Calculated properties

Compound, Space group, Case, Functional, Remark, Result, experimental value
Mn2CoAl3, #123, -, r2SCAN+SOC, -, average DOS within approximately ±0.2 eV of the Fermi level 0.399 states/eV per atom; maximum local spin moment 2.872 Bohr magnetons; largest orbital moment magnitude on any atom 0.014 Bohr magnetons, -
Ba2Sb2O7, #74, -, r2SCAN+rVV10, -, E_f -2.32 eV/atom, -
Zn2Al2S2Se3, #164, -, LDA, -, mean atomic volume 20.3 Å3/atom, -
Ti2TaW5, #12, -, SG4, -, calculated Eg 0.00 eV, -
Ag6InSn, P-6m2, -, MACE-MPA-0 (machine-learned potential), -, E_f -0.04 eV/atom, -
La2NiSn, #160, -, vdW-DF, -, calculated Eg 0.00 eV, -
YTiB4, #51, periodic 2/2 multilayer, PET-OMat-S (machine-learned potential), -, compression modulus 183 GPa, -
Ti3Pt2Si, #123, cell parameters taken from Ti3Pt2Ga, HSEsol, -, lowest zone-center optical phonon frequency (negative if imaginary) 62.46 cm-1, -
LiReCl6, #12, -, rVV10, -, net spin moment 0.25 μ_B/atom, -
SrNiZnGa, R3m, -, MACE-MPA-0 (machine-learned potential), -, shear modulus (VRH average) 19.68 GPa; Hill-averaged Young's modulus 51.72 GPa; elastic constant C11 111.0 GPa; elastic constant C12 53.19 GPa; elastic constant C13 15.28 GPa; elastic constant C33 61.71 GPa, -
SiC, P3m1, +1.5% uniaxial strain along [11-20], non-SCC DFTB (tight binding), -, mean atomic volume 10.7 Å3/atom, unstrained SiC (R3m): volume 10.33 Å³/atom (diffraction)
CsTlTiF6, #149, cell parameters taken from CsTlZrF6, B3PW91, -, calculated Eg 5.98 eV, -
ScInPbI6, #149, -, OFR2, -, CBM effective mass 2.54 m_e, -
CaNi4S2O6, P-3m1, -, GGA-PBEsol, -, E_f -0.99 eV/atom, -
Ta4Nb3, #191, under biaxial strain of -3.6% in the (0001) plane, AM05, -, average DOS within approximately ±0.2 eV of the Fermi level 0.802 states/eV per atom; total energy per atom referenced to zero strain 58.57 meV per atom; ⟨σ∥⟩ (tension positive) -16.01 GPa, -
InAu2AsTe4, #1, -, HLE17, -, calculated Eg 0.59 eV, -
B2 PdAl, Pm-3m, +1.2% biaxial strain in the (001) plane, r2SCAN+rVV10, "doubtful: the k-mesh, or the interpolation on it, may be too coarse", total energy per atom referenced to zero strain 0.797 meV per atom; ⟨σ∥⟩ (tension positive) 1.178 GPa, -
L21 TiPd2Sn, -, -, PBEsol+D3(BJ)-ATM, -, lowest zone-center optical phonon frequency (negative if imaginary) 98.99 cm-1, -
InGa2AsSb2, #156, -, HSE, -, lowest zone-center optical phonon frequency (negative if imaginary) 38.22 cm-1, -
ordered Ba0.25Sr0.5Ca0.25Se, #10, -, GGA-PBEsol, -, mean atomic volume 30.1 Å3/atom, -
Hf8Pd, #139, at 3 gigapascals, SevenNet-l3i5 (machine-learned potential), -, mean atomic volume 20.7 Å3/atom, -
SiSe2, #122, under biaxial strain of +3.6% in the (001) plane, r²SCAN, -, mean atomic volume 27.3 Å3/atom, unstrained SiSe2 (Ibam): volume 28.28 Å³/atom (diffraction)
LiCdAlS3, Cm, -, GGA-PBEsol, -, θD from elastic constants 297.1 K, -
Ba4PoTe3, #221, "(001) in-plane biaxial strain of +2.4%, no out-of-plane cell relaxation", GGA-PBEsol, -, total energy per atom referenced to zero strain 11.79 meV per atom; ⟨σ∥⟩ (tension positive) 1.727 GPa, -